formula, symmetry, case, functional, remark, result, experiment
TiCo4Cu, F-43m, -, DFT-PBEsol, doubtful, magnetic moment per atom 0.62 Bohr magnetons per atom, -
PtCu, Pm-3m, -, vdW-DF3-opt1, -, DOS within ~0.2 eV of E_F 1.273 states/eV per atom; ⟨v_F⟩ 2.896 10⁵ m/s, -
ordered Sr2Zn0.5Cd0.5Si2OS6, P-4, -, r²SCAN+rVV10, -, average electron effective mass 0.41 mₑ, -
CsBaI3, Cmcm, -, PBEsol0, -, calculated smallest direct gap 5.492 eV, -
Y4ScSb5, I4/m, -, MACE-MPA-0 (machine-learned potential), -, Voigt–Reuss–Hill shear modulus 35.81 GPa; polycrystalline Young's modulus (Hill) 89.38 GPa; stiffness matrix element C11 127.9 GPa; stiffness matrix element C12 31.82 GPa; stiffness matrix element C13 18.49 GPa; stiffness matrix element C33 138.8 GPa, -
Heusler TiRu2Al, Fm-3m, -, DFT-r2SCAN, -, formation energy -0.83 eV per atom, -
CoAg, R-3m, -0.8% biaxial strain in the (0001) plane, DFT-PBEsol, -, DOS within ~0.2 eV of E_F 1.123 states/eV per atom; ⟨v_F⟩ 3.218 10⁵ m/s; DOS spin polarization near E_F -74.17 %; largest on-site spin moment 1.744 μ_B; magnetocrystalline anisotropy constant K (K > 0 for an easy axis) -1.283 MJ/m³; μ_orb of the most magnetic element 0.090 μ_B, -
BaPb3, R-3m, +0.75% uniaxial strain along [0001], DFT-r2SCAN, -, lattice parameter a 7.377 Å; c 26.30 Å; density 9.149 g/cc; mean nearest-neighbour distance 3.381 Å; d_min(Ba–first shell) 3.689 Å; distance from barium to the furthest atom in its first coordination sphere 3.770 Å, "unstrained BaPb3 (Mg3In type, R-3m): density = 9.62 g/cm³ (single crystal, X-ray density, single-crystal X-ray diffraction); unstrained BaPb3 (R-3m): a = 7.291, c = 25.644 Å (diffraction)"
VCoSi, F-43m, -, r²SCAN+rVV10, doubtful, orientationally averaged effective hole mass (harmonic average) 0.727 mₑ, -
LaSc3O6, R-3, -, DFT-HSE06, -, mean atomic volume 14.0 Å³ per atom, -
Nb5Pb, Cmmm, -, DFT-r2SCAN, -, mean atomic volume 18.9 Å³ per atom, -
NpS, Fm-3m, +1.6% biaxial strain in the (001) plane, HSE12s, "doubtful: the cells may be in different spin or electronic states, so their differences needn't come from the stated change", mean atomic volume 22.3 Å³ per atom, -
VSiO2, R-3m, -, DFT-r2SCAN, -, lattice parameter a 2.698 Å; c 18.36 Å; density 4.777 g/cc; mean nearest-neighbour distance 1.844 Å, -
Ti3Ga, Cmcm, on the lattice of Ti3Pb, DFT-HSE06, -, calculated E_gap 0.00 eV, -
ordered InSe0.5S0.5, P-6m2, +1% biaxial strain in the (0001) plane, r²SCAN+D3(BJ), -, ε_zz (z normal to the (0001) plane) -0.713 %, -
Cs2ReF2I4, I4/mmm, -, DFT-PBEsol, -, formation energy -1.37 eV per atom, -
zinc-blende Si0.5Ge0.5, -, -3.6% uniaxial strain along [001], DFT-HSE06, -, mean atomic volume 21.0 Å³ per atom, -
Mn3Fe, P6_3/mmc, -, DFT-PBEsol, -, mean atomic volume 10.2 Å³ per atom, -
V3BC3, Imm2, -, r²SCAN+SOC, -, DOS within ~0.2 eV of E_F 0.659 states/eV per atom, -
PbGeBr4, C2/m, -, r²SCAN+rVV10+SOC, -, average electron effective mass 0.40 mₑ, -
La2Au3Al4Ge, P-4m2, "-3% uniaxial strain along [100], other dimensions held", DFT-r2SCAN, -, mean nearest-neighbour distance 2.687 Å; d_min(Au–first shell) 2.480 Å; distance from gold to the furthest atom in its first coordination sphere 2.599 Å, -
C6H5N3OS, P2_1, at 6 GPa, revPBE0, -, calculated smallest direct gap 4.031 eV, -
Nb8Re, I4/mmm, -, DFT-HSE06, -, DOS within ~0.2 eV of E_F 0.932 states/eV per atom, -
Mo4IrCoSi2, P-4m2, -, DFT-r2SCAN, -, density 10.28 g/cc; mean nearest-neighbour distance 2.609 Å; lattice parameter a 4.282 Å; c 6.086 Å; mean first-shell distance at the Mo site 2.773 Å, -